compound; space group; case; functional; remark; result; measured
SrPdZnGa; Cm, No. 8; -; PET-MAD-S 1.6 (machine-learned potential); -; volume 23 Å³/atom; -
Ge7SSe5Te; R3m, No. 160; -; PET-OMat-S (machine-learned potential); -; "elastic stiffness c44 26.96 GPa; Poisson's ratio from the Hill-averaged bulk and shear moduli 0.256; polycrystalline longitudinal sound velocity 3.423 km s⁻¹; vt (polycrystal) 1.960 km s⁻¹; elastic Debye temperature θD 224.2 K"; -
TiTaNb2; Pmmm, No. 47; -; MS-PBEl; -; "DOS within ~0.2 eV of EF 1.596 states/eV per atom; mean Fermi velocity ⟨vF⟩ 4.060 10⁵ m/s"; -
SrMgPdGe2; I-4m2, No. 119; [100]–[001] shear strain: +3%; PET-OMat-S (machine-learned potential); -; "E_strain 2.607 meV atom⁻¹; shear stress 1.323 GPa"; -
AuTlBr4; C2/m, No. 12; -; rVV10; -; volume 33 Å³/atom; -
InGaSb2P4; Amm2; -; optPBE-vdW; -; formation enthalpy 0.0 eV/atom; -
SrCaMgS3; C2/c, No. 15; -; r2SCAN+SOC; doubtful; electron effective mass 0.44 m_e; -
CN; Pnnm, No. 58; biaxial ε∥ = +0.5%, (010) plane; DFT-r2SCAN; without LO-TO splitting; ω_max(Γ) 1339 1/cm; unstrained CN (Pbca): highest zone-centre phonon 2340 cm⁻¹ (20 K, Raman spectroscopy)